First-principles data

HSE predicts that a neutral In vacancy defect (Vac(In)) in YSc2InN4 (No. 166) (periodic cell with 32 atoms) (remark: doubtful: the moment doesn't fit the electron count, so bands are partly filled on this k-mesh) has a calculated widest gap in the density of states around E_F of 1.451 eV, a calculated E_gap (HOMO-LUMO) of 0.000 eV, a net spin magnetic moment per cell of 2 μ_B and a largest atomic spin magnetic moment of 0.214 μ_B.
LDA gives a sheet of Bi4Sb2Te9 a calculated widest gap in the density of states around E_F of 0.644 eV and a calculated E_gap (HOMO-LUMO) of 0.644 eV.
LDA predicts that a neutral Na vacancy in NaBH4 (P42/nmc) (24-atom cell) has a calculated widest gap in the density of states around E_F of 4.034 eV and a calculated E_gap (HOMO-LUMO) of 0.559 eV.
HSE06@PBE predicts that neutral antisite Si on the Sn sublattice (Si(Sn)) in ordered Si0.5Ge0.4Sn0.1 (No. 44) (periodic cell with 50 atoms) has a calculated widest gap in the density of states around E_F of 0.669 eV and a calculated E_gap (HOMO-LUMO) of 0.669 eV.
HSE06@PBE predicts that neutral antisite In on the Al sublattice (In(Al)) (site 2 of 2) in InGaAl2O6 (No. 146) (periodic cell with 40 atoms) has a calculated widest gap in the density of states around E_F of 4.551 eV and a calculated E_gap (HOMO-LUMO) of 4.551 eV.
r2SCANh gives a neutral Hf vacancy in HfZr2TiO8 (I-4) (48-atom cell) a calculated widest gap in the density of states around E_F of 2.248 eV, a calculated E_gap (HOMO-LUMO) of 2.034 eV, a net spin magnetic moment per cell of 4 μ_B and a largest atomic spin magnetic moment of 0.780 μ_B.
HSE06@PBE gives ordered MoS1.5Se0.5 (No. 6) a calculated widest gap in the density of states around E_F of 1.316 eV and a calculated E_gap (HOMO-LUMO) of 1.316 eV. Experiment gives MoS1.5Se0.5 (alloy, P63/mmc) an optical gap of 1.79 eV (1 layer, photoluminescence).
PBE0 predicts that a neutral interstitial He atom (He(i)) in ordered Sc0.6Al0.4N (No. 12) (periodic cell with 30 atoms) has a calculated widest gap in the density of states around E_F of 2.553 eV and a calculated E_gap (HOMO-LUMO) of 2.553 eV.
GGA-PBEsol predicts that O substituting for N (O(N)) (next to 3 Si) in ordered Ge1.5Si1.5N4 (No. 174) (sublattice concentration 1/16) has a calculated widest gap in the density of states around E_F of 2.492 eV and a calculated E_gap (HOMO-LUMO) of 0.000 eV.
LDA predicts that W substituting for Re (W(Re)) in rhenium nitride tetrachloride (No. 79) (sublattice concentration 1/4) has a calculated widest gap in the density of states around E_F of 0.864 eV and a calculated E_gap (HOMO-LUMO) of 0.000 eV.
HSE03 predicts that InAl5N6 (No. 156) has a calculated widest gap in the density of states around E_F of 2.385 eV and a calculated E_gap (HOMO-LUMO) of 2.385 eV.
GGA-PBE predicts that 6H-GeC (P63mc) has a calculated widest gap in the density of states around E_F of 2.076 eV and a calculated E_gap (HOMO-LUMO) of 2.076 eV.
r2SCAN+D3(BJ) predicts that neutral antisite Al on the Sc sublattice (Al(Sc)) (site 2 of 2) in ordered Sc0.75Al0.25N (No. 12) (periodic cell with 32 atoms) has a calculated widest gap in the density of states around E_F of 0.891 eV and a calculated E_gap (HOMO-LUMO) of 0.891 eV.
HSE06@PBE predicts that Al6PAs5 (P3m1) has a calculated widest gap in the density of states around E_F of 2.050 eV and a calculated E_gap (HOMO-LUMO) of 2.050 eV.
HSE06@PBE gives neutral antisite Zr on the Hf sublattice (Zr(Hf)) (site 2 of 2) in ordered Hf0.75Zr0.25O2 (No. 38) (periodic cell with 24 atoms) a calculated widest gap in the density of states around E_F of 6.337 eV and a calculated E_gap (HOMO-LUMO) of 6.337 eV.
mBJ gives I substituting for Se in Pb2SSe (R-3m) (1 in 7) a calculated widest gap in the density of states around E_F of 1.181 eV and a calculated E_gap (HOMO-LUMO) of 0.000 eV. Experimentally, undoped PbS0.5Se0.5 (alloy, Fm-3m) has a band gap of 0.33 eV (300 K).
HSE06@PBE predicts that a neutral Ba vacancy defect (Vac(Ba)) in barium dichloride (No. 62) (periodic cell with 24 atoms) (remark: doubtful) has a calculated widest gap in the density of states around E_F of 3.633 eV.
r²SCAN predicts that Mg substituting for Al (Mg(Al)) in ordered Ga0.5Al0.5N (No. 156) (sublattice concentration 1/9) (remark: doubtful: the moment doesn't fit the electron count, so bands are partly filled on this k-mesh) has a calculated widest gap in the density of states around E_F of 3.376 eV and a calculated E_gap (HOMO-LUMO) of 0.000 eV.
r²SCAN predicts that Sn substituting for Bi (Sn(Bi)) in Al5Sb4Bi (No. 119) (sublattice concentration 1/5) has a calculated widest gap in the density of states around E_F of 1.319 eV and a calculated E_gap (HOMO-LUMO) of 0.000 eV.
HSE predicts that neutral antisite S on the W sublattice (S(W)) in a sheet of tungsten(IV) sulfide (periodic cell with 36 atoms) (remark: doubtful) has a calculated widest gap in the density of states around E_F of 0.868 eV.
r2SCANh predicts that a neutral O vacancy defect (Vac(O)) (site 2 of 3) in B-ditantalum pentoxide (periodic cell with 28 atoms) has a calculated widest gap in the density of states around E_F of 3.150 eV, a calculated E_gap (HOMO-LUMO) of 1.141 eV, a net spin magnetic moment per cell of 0.000 μ_B and a largest atomic spin magnetic moment of 0.001 μ_B. Experimentally, undoped Ta2O5 (phase not stated) has a band gap of 3.9 eV.
HSE06@PBE gives a neutral O interstitial in diamond cubic Si (Fd-3m) (32-atom cell) a calculated widest gap in the density of states around E_F of 1.099 eV and a calculated E_gap (HOMO-LUMO) of 1.099 eV. Experiment gives undoped Si (diamond, Fd-3m) a band gap of 1.14 eV.
HSE predicts that neutral antisite Sn on the Ge sublattice (Sn(Ge)) (site 1 of 5) in ordered Sn0.1Si0.4Ge0.5 (No. 44) (periodic cell with 30 atoms) has a calculated widest gap in the density of states around E_F of 0.686 eV and a calculated E_gap (HOMO-LUMO) of 0.686 eV.
HSE06+D3(BJ) predicts that a neutral Te vacancy defect (Vac(Te)) (site 2 of 2) in indium(II) telluride (No. 187) (periodic cell with 32 atoms) has a calculated widest gap in the density of states around E_F of 0.282 eV and a calculated E_gap (HOMO-LUMO) of 0.282 eV. When undoped InTe (I4/mcm) is measured, the band gap is 0.22 eV (polycrystal, optical absorption).